ZnCN2 (space group I-42d) / first-order quasi-harmonic phonons in HSE06 (with r2SCAN's k-mesh correction) / HSE06 equilibrium volume at room temperature with phonon contributions: 13.52 Å^3/atom / fraction of the positive expansion contribution compensated by NTE modes (mode Grüneisen parameter γ$_i$ < 0) at room temperature, calculated with HSE06: 68 % / HSE06 a-axis CTE at room temperature: 4.0 ppm/°C / HSE06 linear thermal expansivity parallel to b at room temperature: 4.0 ppm/°C / coefficient of linear thermal expansion α$_c$ along c at room temperature calculated with the HSE06 hybrid functional: -3.4 ppm/°C / lowest principal CTE at room temperature (HSE06): -3.4 ppm/°C; vs measured: volume 13.16 Å³/atom (293 K, diffraction)
coesite (silicon dioxide) (space group C2/c) / first-order quasi-harmonic phonons in HSE06 (with r2SCAN's k-mesh correction) / HSE06 equilibrium volume at room temperature with phonon contributions: 11.65 Å^3/atom / fraction of the positive expansion contribution compensated by NTE modes (mode Grüneisen parameter γ$_i$ < 0) at room temperature, calculated with HSE06: 96 %; vs measured: volume 11.38 Å³/atom (diffraction)